Q: What does r2SCAN give for Rh₂PdSn [I4/mmm, no. 139]?
A: The electronic DOS in a window of about ±0.2 eV centered on the Fermi energy is 1.252 states/eV per atom, the avg. Fermi velocity v_F is 2.722 10⁵ m/s, the orientationally averaged unscreened plasma frequency is 4.870 eV, the intraband plasma frequency ω_p (E ∥ ab) is 4.481 eV, the intraband plasma frequency ω_p (E ∥ c) is 5.567 eV and the (ρλ)_avg over directions is 8.200 10⁻¹⁶ Ω m².

Q: What does r2SCAN give for WGe2 [P6222]?
A: The electronic DOS in a window of about ±0.2 eV centered on the Fermi energy is 0.244 states/eV per atom.

Q: What does LDA give for Zr₂NiP [Amm2, no. 38]?
A: The electronic DOS in a window of about ±0.2 eV centered on the Fermi energy is 0.801 states/eV per atom and the avg. Fermi velocity v_F is 2.662 10⁵ m/s.

Q: What does HSE06 give for Zr₃S₂Se₃Te [P3m1, no. 156]?
A: The electronic DOS in a window of about ±0.2 eV centered on the Fermi energy is 0.144 states/eV per atom.

Task: estimate the r2SCAN+SOC result for Cu₃AsS₄ [P-43m, no. 215] (+3% equibiaxial strain in (111), other strain components zero).
Answer: electronic DOS in a window of about ±0.2 eV centered on the Fermi energy 0.376 states/eV per atom, elastic strain energy 17.73 meV per atom and average in-plane normal stress (+ tensile, − compressive) 4.780 GPa

Task: estimate the HSE06 result for ScSe [P6₃/mmc, no. 194].
Answer: electronic DOS in a window of about ±0.2 eV centered on the Fermi energy 0.332 states/eV per atom

Q: What does HSE06 give for Al4Ge [I4/m]?
A: The electronic DOS in a window of about ±0.2 eV centered on the Fermi energy is 0.385 states/eV per atom.

Q: What does r2SCAN give for Ga₃AsN₂ [I-4m2, no. 119]?
A: The electronic DOS in a window of about ±0.2 eV centered on the Fermi energy is 0.073 states/eV per atom.

Task: estimate the WC result for NbZr₃ [Pmm2, no. 25].
Answer: electronic DOS in a window of about ±0.2 eV centered on the Fermi energy 1.177 states/eV per atom and avg. Fermi velocity v_F 3.451 10⁵ m/s

Experiment gives TiAu (Pmma) an ordered moment of 0.15 μB (for Ti, at 2 K, by neutron diffraction, on a polycrystal).
Q: What does PBEsol give for B19 TiAu ((100) in-plane biaxial strain of -1%)?
A: The electronic DOS in a window of about ±0.2 eV centered on the Fermi energy is 0.977 states/eV per atom, the avg. Fermi velocity v_F is 3.230 10⁵ m/s, the degree of spin polarisation around E_F is 9.54 %, the largest local spin magnetic moment μ_spin is 0.380 Bohr magnetons, the elastic strain energy is 2.887 meV per atom and the average in-plane normal stress (+ tensile, − compressive) is -2.886 GPa.

Q: What does SCAN give for TaZr₃C₂N₂ [P-6m2, no. 187]?
A: The electronic DOS in a window of about ±0.2 eV centered on the Fermi energy is 0.349 states/eV per atom.

Task: estimate the r2SCAN result for ZrRuPdGa [F-43m, no. 216] (fixed ZrRuCoGa cell).
Answer: electronic DOS in a window of about ±0.2 eV centered on the Fermi energy 0.614 states/eV per atom, avg. Fermi velocity v_F 4.153 10⁵ m/s, orientationally averaged unscreened plasma frequency 4.607 eV and (ρλ)_avg over directions 10.44 10⁻¹⁶ Ω m²

Task: estimate the mTASK result for V₄MoAl [P4/mmm, no. 123] (P = 4 GPa).
Answer: electronic DOS in a window of about ±0.2 eV centered on the Fermi energy 0.699 states/eV per atom

Q: What does LDA give for HfTi₂ZrN₄ [P3m1, no. 156] (fixed HfTi₂MoN₄ cell)?
A: The electronic DOS in a window of about ±0.2 eV centered on the Fermi energy is 0.336 states/eV per atom.

Q: What does r2SCAN+rVV10 give for YPdP [P6₃/mmc, no. 194] (+3% equibiaxial strain in (0001), other strain components zero) (remark: doubtful: the average over energy may be far from the value at the Fermi level itself, and can even change the other way)?
A: The electronic DOS in a window of about ±0.2 eV centered on the Fermi energy is 0.304 states/eV per atom.

Task: estimate the MS-B86bl result for AuB₃ [P-6m2, no. 187].
Answer: electronic DOS in a window of about ±0.2 eV centered on the Fermi energy 0.048 states/eV per atom

Q: What does LDA give for WMoIrCo [Pmmm, no. 47] ((001) in-plane biaxial strain of +2.4%)?
A: The electronic DOS in a window of about ±0.2 eV centered on the Fermi energy is 0.550 states/eV per atom, the avg. Fermi velocity v_F is 5.719 10⁵ m/s, the elastic strain energy is 25.95 meV per atom and the average in-plane normal stress (+ tensile, − compressive) is 12.71 GPa.

Task: estimate the PBEsol result for Rh₂CuZn₃ [Cmmm, no. 65] (fixed Rh₂AgZn₃ cell).
Answer: electronic DOS in a window of about ±0.2 eV centered on the Fermi energy 0.196 states/eV per atom

Q: What does AM05 give for BaSi₂ [P6/mmm, no. 191] (+1% [11-20] uniaxial strain)?
A: The electronic DOS in a window of about ±0.2 eV centered on the Fermi energy is 0.582 states/eV per atom, the avg. Fermi velocity v_F is 5.522 10⁵ m/s, the elastic strain energy is 0.204 meV per atom and the σ_uniaxial (tensile > 0) is 0.307 GPa.

Q: What does PBEsol+SOC give for TiTaGe₂ [Pmmm, no. 47]?
A: The electronic DOS in a window of about ±0.2 eV centered on the Fermi energy is 0.557 states/eV per atom and the avg. Fermi velocity v_F is 4.939 10⁵ m/s.

Task: estimate the rVV10 result for ZrTe₂ [R-3m, no. 166] (+2.4% [11-20] uniaxial strain, lateral dimensions fixed).
Answer: electronic DOS in a window of about ±0.2 eV centered on the Fermi energy 0.279 states/eV per atom, avg. Fermi velocity v_F 4.231 10⁵ m/s, elastic strain energy 3.456 meV per atom and σ_uniaxial (tensile > 0) 1.474 GPa

Q: What does LDA+SOC give for Au2Ag2Al [I4/mmm] (on the lattice of Pd2Ag2Al)?
A: The electronic DOS in a window of about ±0.2 eV centered on the Fermi energy is 0.266 states/eV per atom.

Task: estimate the HSEsol result for YCuAl [C2/m] (on the lattice of YCuZn).
Answer: electronic DOS in a window of about ±0.2 eV centered on the Fermi energy 0.477 states/eV per atom

Task: estimate the LDA result for W3CuAl2 [P2/m] (on the lattice of Ti3CuAl2).
Answer: electronic DOS in a window of about ±0.2 eV centered on the Fermi energy 0.680 states/eV per atom